First-principles data

MgLiVO4 [Cmcm], at 2.5 GPa
functional: r2SCAN
remark: without LO-TO splitting
maximum zone-center phonon frequency (no LO-TO splitting): 928 cm^-1

Al3PAsSb [P3m1, no. 156]
functional: optPBE-vdW
volume per atom: 24.9 A^3/atom

CsK2H6N3 [Cm, no. 8]
functional: revTPSS
remark: doubtful: it includes the strain energy of another functional's geometry
heat of formation: -0.24 eV per atom

titanium oxide TiO2 [C2/m, no. 12]
functional: r²SCAN+rVV10+SOC
calculated VBM–CBM gap: 2.78 eV
lab value: TiO2 (phase not stated): band gap 3.0 eV (298 K)

Li-Zn-Al compound Li2Zn3Al [R-3m, no. 166]
functional: HSE06
density of states within about 0.4 eV of the Fermi energy: 0.236 states/eV per atom

cadmium beryllium sulfide Cd6BeS7 [R3m, no. 160]
functional: PBEsol
harmonic mean of the directional hole effective masses: 0.381 m_e
Hill-averaged shear modulus GH: 16.38 GPa
polycrystalline Young's modulus (Hill): 45.23 GPa
elastic stiffness c11: 82.05 GPa
elastic stiffness c12: 52.49 GPa

Y-Ni-Ga compound Y2Ni2Ga [Immm, no. 71], -0.75% biaxial strain parallel to (001)
functional: r2SCAN
longest Ni–neighbour distance in the first coordination sphere: 2.934 Å
εzz (z normal to the (001) plane): 0.924 %

Co-In compound Co7In [Fm-3m, no. 225]
functional: HSE06
remark: doubtful: the cell isn't fully relaxed
volume per atom: 12.6 A^3/atom

CdSnPAs [I2_12_12_1, no. 24]
functional: PET-OMAD-S (machine-learned potential)
volume per atom: 26.5 A^3/atom

strontium niobium oxide Sr2Nb2O7 [C2/m, no. 12]
functional: HSE06
volume per atom: 17.8 A^3/atom
lab value: Sr2Nb2O7 (Cmc21): volume 13.58 Å³/atom (diffraction)

CaMn2As2 [P-3m1], +1% biaxial strain in the (0001) plane
functional: LDA
remark: not the ground state
density of states within about 0.2 eV of the Fermi energy: 1.390 states/eV per atom
DOS spin polarization near EF: -35.96 %
largest on-site spin moment: 3.718 μ_B

Ce-Ag-Ga compound CeAg2Ga [Fm-3m, no. 225]
functional: PBEsol
volume per atom: 20.0 A^3/atom